Calculated properties

| crystal | space group | experiment | method | remark | volume [Å³/atom] |
|---|---|---|---|---|---|
| Ca4H6BrCl | #12 | - | PET-OMat-S (machine-learned potential) | - | 15 |
| monoclinic ferric arsenate | #14 | volume = 12.36 Å³/atom (diffraction) | SevenNet-l3i5 (machine-learned potential) | not the ground state | 13 |